r²SCAN+rVV10 run on Na₆MgO₄ (space group P6₃mc) finished: net moment = 0.00 μB/atom
r2SCAN run on Y₂TeO₆ (space group P2₁2₁2₁) finished: volume = 13.2 Å³/atom; vs observed: volume 13.08 Å³/atom (293 K, diffraction)
r2SCAN run on Hf3Sn (space group Cmcm) finished: energy of formation = -0.26 eV/atom
r2SCAN run on ordered Zr₀.₅Ti₀.₅N (space group R-3m), (10-14) surface plane finished: work function = 2.36 eV
r²SCAN+DMFT at 600 K with a fixed double counting, paramagnetic, with an assumed rate for phonons run on MnCo5Ga4 (space group R-3m), double counting: fixed, bands: r2scan, kelvin: 600 finished: resistivity at 600 K by DMFT = 165 μΩ cm
r²SCAN+rVV10, for the best-conducting or the mean polarisation run on Sc₉Mg₃O₂ (space group P-3m1) (remark: above a zero of ε1 at 0.39 eV that is too damped to count) finished: energy of the lowest plasmon for the best-conducting or the mean polarisation = 6.43 eV
r2SCAN run on 2H-CuAlO2 (space group P63/mmc) finished: energy of formation = -2.29 eV/atom
r²SCAN, from the Fermi surface run on Hf₃AlN (space group Cmcm) finished: mean plasma frequency = 3.94 eV
r2SCAN run on BaGa₂B₂O₇ (space group Cmcm) finished: energy of formation = -2.57 eV/atom
r²SCAN+rVV10 run on SrCuSbOSe₂ (space group P2₁/m) finished: energy of formation = -1.33 eV/atom
r2SCAN run on TmMg₃Au₂ (space group Pmc2₁), (001) surface plane finished: surface energy = 1.02 J/m2
r2SCAN run on Mn₃As (space group Cmcm) finished: width of the hyperbolic range of photon energy = 0.00 eV, chroma C* = 5, lightness L* = 74, redness a* = -2, yellowness b* = 4, least plasma energy over polarisations = 0.61 eV
r2SCAN run on Ce2MgCu2 (space group P4/mbm) finished: energy of formation = -0.12 eV/atom
r2SCAN run on chalcopyrite BeSiAs₂ finished: Debye mean of the sound speeds = 4.34 km/s, highest sound speed in any direction = 6.76 km/s, lowest sound speed in any direction = 3.41 km/s, acoustic impedance of a polycrystal = 26.3 MRayl, least lattice thermal conductivity at 300 K by Cahill's model = 0.97 W/(m K)
r²SCAN+D4 run on Al₂(C₈H₂₂N₂)(PO₄)₂F₂ (space group P-1) finished: net moment = 0.00 μB/atom
r2SCAN run on CeBN (space group Cmcm) finished: energy of formation = -1.35 eV/atom
HSE06 run on half-Heusler ScNiBi (space group F-43m) finished: calculated least direct gap = 1.33 eV
r²SCAN+rVV10 run on zircon-type ScAsO4 (space group I41/amd) finished: density = 4.45 g/cm³, energy above competing phases = -113 meV/atom, cohesive energy = 5.64 eV/atom
r2SCAN run on CaZnO₂ (space group Pnma) finished: net moment = 0.00 μB/atom
r2SCAN run on Pr₆N₅ (space group C2/m), (010) surface plane finished: work function = 2.39 eV
r2SCAN run on Y₃RuCu₂ (space group P4/mmm) finished: phonon-limited resistivity at 300 K along the best direction in r2SCAN, with any correction for spin-orbit coupling = 17.69 μΩ cm
HSE06 run on stannite Cu₂BeSnS₄ finished: calculated band gap = 1.29 eV
r2SCAN run on Ni₃Cu₄Zn (space group P4mm) (remark: the magnetic order is undecided) finished: net moment = 0.12 μB/atom
r²SCAN+U run on trirutile NiTa₂O₆ finished: density = 8.41 g/cm³, energy above competing phases = -35 meV/atom
r²SCAN+rVV10 run on Rb₂SnO₃ (space group Cmcm) finished: density = 4.98 g/cm³, energy above competing phases = -42 meV/atom, cohesive energy = 4.10 eV/atom
the Boltzmann equation for a metal (r²SCAN, scaled by Ziman's formula, with PBEsol's spin-orbit correction) run on HfGeSe (space group P4/nmm) finished: phonon-limited resistivity at 77 K by Ziman's formula = 3.69 μΩ cm
r2SCAN run on ZnBeSi₂N₄ (space group I-4) finished: shear modulus = 151 GPa, Young's modulus = 370 GPa
r2SCAN run on HgCdSeS (space group R3m) finished: electron-phonon coupling λ with 0.1 holes per atom in r2SCAN = 0.25, logarithmic mean energy of the phonons that couple with 0.1 holes per atom in r2SCAN = 5.3 meV, superconducting temperature by anisotropic theory with 0.1 holes per atom in r2SCAN = 0.0 K, superconducting temperature with 0.1 holes per atom in r2SCAN = 0.0 K
r²SCAN+rVV10 run on Sb5Se5S2 (space group C2/m), (001) surface finished: surface energy = 0.24 J/m2
r2SCAN run on Ti₂CrB₂ (space group P4/mbm) finished: energy of formation = -0.68 eV/atom
r²SCAN+rVV10 run on c-BP, (110) surface plane finished: surface energy = 2.32 J/m2
r2SCAN run on CuSbS3 (space group R-3) finished: electronic permittivity by r2SCAN = 11.65